Computed values

[revPBE] Sn3V2O8 (tin vanadium oxide), free-standing 2D crystal, in-plane strain: +2.4%, biaxial: electron affinity = 3.05 eV
[r²SCAN0] Sc2InAlO6 (scandium indium aluminum oxide) in #187: theoretical band gap = 5.17 eV
[CHGNet 0.3.0 (machine-learned potential)] NaLaZn2Cd2P4 in Pm, +2% uniaxial strain along [010]: energy relative to the unstrained cell = 1.229 meV/atom, uniaxial stress, positive in tension = 0.880 GPa
[PBE] MgCdZn2O4 (magnesium cadmium zinc oxide) in #38, +1.2% isotropic strain within the (001) plane: mean electron effective mass = 0.18 m_e
[PBEsol] In2Ga2AlAs5 (indium gallium aluminum arsenide) in #160, ordering with R3m symmetry, 14% of pairs unlike: energy relative to the R3m order with 43% unlike pairs = -0.515 meV/atom
[r2SCAN] Sc5Al3N8 in R-3m, at 12 GPa: hole mass (harmonic mean over directions) = 0.442 m_e
[PBEsol] VOSe in #65: lattice constant a = 6.418 Å, lattice constant b = 8.917 Å, lattice constant c = 2.922 Å, density = 5.795 g/cm³, mean distance to the nearest neighbour = 2.099 Å
[PBE] In3Ga2N3As2 in #44: formation energy = 0.04 eV/atom
[r2SCAN] Ni in Fm-3m: volume = 10.5 Å³/atom; vs measured: volume = 10.94 Å³/atom (diffraction)
[r2SCAN] B3V3N8 in #174: volume = 9.7 Å³/atom
[PBEsol] CdSnN2 (cadmium tin nitride) in #160, at 3 GPa: volume = 15.2 Å³/atom
[r2SCAN] SrRuO3 (strontium ruthenium oxide) in #140: density of states within about 0.2 eV of the Fermi level = 0.250 states/eV per atom, spin polarisation near the Fermi level = -85.84 %, largest spin moment on one atom = 1.431 μB; vs measured: SrRuO3 (Pnma): ordered moment = 1.4 μB (for Ru, neutron powder diffraction)
[EAM (force field)] Ti-W compound Ti2W5 in #69: shear modulus (Hill average) = 106.2 GPa, Young's modulus (Hill average) = 274.7 GPa, Poisson's ratio (Hill average) = 0.293, longitudinal speed of sound in a polycrystal = 4.963 km/s, transverse speed of sound in a polycrystal = 2.685 km/s, elastic Debye temperature = 351.6 K
[HSE06@PBE] GaAl2As2P in #8: theoretical smallest direct gap = 2.292 eV
[LDA] Bi4S3Te3 in #12: formation energy = -0.25 eV/atom
[LDA] Al2NP in P-6m2: volume = 19.1 Å³/atom
[r2SCAN] Zr3SiO8 in #123, cell parameters taken from Zr3TiO8: hole mass (harmonic mean over directions) = 1.063 m_e
[SevenNet-0 (machine-learned potential)] MgZn2O3 (magnesium zinc oxide) in #36, uniaxial strain ∥ [010]: -2%: energy relative to the unstrained cell = 1.740 meV/atom, uniaxial stress, positive in tension = -2.218 GPa
[PBE] IrPd2NiGe2 in P-4m2, +0.8% uniaxial strain along [001]: mean transverse strain = -0.300 %
[MACE-MPA-0 (machine-learned potential)] Ga2AlSbAs2 in Pm: shear modulus (Hill average) = 28.57 GPa, Young's modulus (Hill average) = 73.57 GPa, Poisson's ratio (Hill average) = 0.287, Vickers hardness (empirical estimate) = 4.314 GPa, longitudinal speed of sound in a polycrystal = 4.488 km/s, transverse speed of sound in a polycrystal = 2.451 km/s
[PET-OMat-S (machine-learned potential)] W-Mo-Al compound WMoAl10 in #149, +2.25% [11-20]/[1-100] shear strain: energy relative to the unstrained cell = 2.108 meV/atom, shear stress = 2.000 GPa
[LDA] 24R-SiC in R3m: volume = 10.2 Å³/atom; vs measured: volume = 10.37 Å³/atom (24-layer polytype, diffraction)
[PBEsol] Ba2ZrTiO6 in Fm-3m, +1.5% biaxial strain in the (001) plane (remark: doubtful): hole mass (harmonic mean over directions) = 1.218 m_e
[PBEsol+U] V2O5 (vanadium oxide), free-standing 2D crystal: electron affinity = 6.73 eV